When orthorhombic Sc3InN4 (scandium indium nitride) (space group Pmmm) (+1.2% isotropic strain within the (010) plane) is calculated with PET-OMat-S+D3(BJ) (machine-learned potential) (remark: without LO-TO splitting), the highest zone-center phonon frequency is 569 cm-1.
Experiment gives Co2Si (Pnma) a volume of 10.89 Å³/atom (diffraction). When cubic Co2Si (cobalt silicide) (space group Fm-3m) is calculated with DFT (PBEsol), the volume is 12 Å³/atom.
When Y2HfTi3Ir4 (space group C222) (+1.6% uniaxial strain along [100]) is calculated with DFT-LDA, the density of states within about 0.2 eV of the Fermi level is 0.974 states/eV per atom, the energy relative to the unstrained cell is 2.021 meV/atom and the uniaxial stress, positive in tension is 2.116 GPa.
We ran HSE06 hybrid DFT on hexagonal Hf2TiMnAl3 intermetallic (space group P6mm) (remark: doubtful) and found that its density of states within about 0.4 eV of the Fermi level is 0.342 states/eV per atom, its spin polarisation near the Fermi level is 40.61 % and its largest spin moment on one atom is 3.861 μB.
When tetragonal CdHgZn2Se4 (cadmium mercury zinc selenide) (space group P-42m) is calculated with HSE06 hybrid DFT, the calculated smallest direct gap is 1.300 eV and the hole mass (harmonic mean over directions) is 0.226 m_e.
We ran DFT (PBEsol) on CaNi2SiAs (space group I4mm) and found that its bulk modulus is 111 GPa.
We ran SevenNet-l3i5 (machine-learned potential) on monoclinic NbTaAsP (space group Pc) (+1% isotropic strain within the (010) plane) (remark: without LO-TO splitting) and found that its highest zone-center phonon frequency is 346 cm-1.
We ran HSE06 hybrid DFT on orthorhombic VSn3O8 (vanadium tin oxide) (space group Immm) and found that its formation energy is -1.9 eV/atom.
We ran HSE06 hybrid DFT on NbIrPb (space group F-43m) and found that its mean electron effective mass is 0.27 m_e.
We ran SevenNet-0 (machine-learned potential) on cubic AlBa2AsO6 (space group Fm-3m) and found that its lowest optical phonon at the zone centre (negative if imaginary) is 134.1 cm⁻¹.
When trigonal ZnCaSbH (space group P3m1) is calculated with PET-MAD-S 1.6+D3(BJ) (machine-learned potential), the volume is 19 Å³/atom.
When monoclinic Ba6S5Te (space group C2/m) is calculated with HSE06 hybrid DFT, the lowest optical phonon at the zone centre (negative if imaginary) is 60.59 cm⁻¹.
When Ta6IrPd (space group I4/mmm) is calculated with DFT (PBEsol), the elastic constant C33 is 324.8 GPa, the elastic constant C44 is 91.68 GPa, the Poisson's ratio (Hill average) is 0.377, the longitudinal speed of sound in a polycrystal is 4.321 km/s, the transverse speed of sound in a polycrystal is 1.923 km/s and the elastic Debye temperature is 252.3 K.
When V4PtZn (space group P4/mmm) is calculated with PET-OMat-S (machine-learned potential) (remark: without LO-TO splitting), the highest zone-center phonon frequency is 291 cm-1.
When tetragonal AlSb2O4Br (space group P4/mmm) is calculated with evGW0@r2SCAN, the onset of strong absorption (10 per μm) is 3.964 eV, the reflectance at 589 nm is 17.24 %, the refractive index at 589 nm is 2.420, the extinction coefficient at 589 nm is 0.000, the refractive index at 193 nm is 2.928 and the extinction coefficient at 193 nm is 2.192.
When Ba2Sc2O5 (space group C2/m) is calculated with DD-RSH-CAM, the calculated band gap is 6.7 eV.
We ran PBE0 on monoclinic InGa3P4 (indium gallium phosphide) (space group Pm) (at a pressure of 1.5 GPa) and found that its lowest optical phonon at the zone centre (negative if imaginary) is 62.40 cm⁻¹.
We ran HSE06 hybrid DFT on rhombohedral Ba2BN2Cl (space group R-3m) and found that its calculated smallest direct gap is 3.949 eV.
We ran HSE06+D3 on CaMgSbCl (space group R-3m) and found that its density is 3.425 g/cm³, its mean distance to the nearest neighbour is 2.835 Å, its lattice constant a is 4.608 Å, its lattice constant c is 35.05 Å and its mean distance from the Sb site to its 7 nearest neighbours is 3.028 Å.
When rhombohedral ScInN2 (scandium indium nitride) (space group R-3m) (+0.8% isotropic strain within the (0001) plane) is calculated with PET-OMAD-S (machine-learned potential), the energy relative to the unstrained cell is 1.917 meV/atom and the mean in-plane stress, positive in tension is 3.200 GPa.
When tetragonal Sc8Si5C (space group I-4) is calculated with HSE06 hybrid DFT, the density of states within about 0.4 eV of the Fermi level is 0.297 states/eV per atom.
When orthorhombic V4CrMo5 intermetallic (space group Amm2) is calculated with r2SCAN+rVV10, the formation energy is -0.1 eV/atom.
We ran HSE06 hybrid DFT on cubic VNi5 intermetallic (space group F-43m) and found that its calculated band gap is 0.0 eV.
We ran DFT (PBEsol) on monoclinic InMg2NaSeS3 (space group Cm) and found that its calculated band gap is 2.3 eV.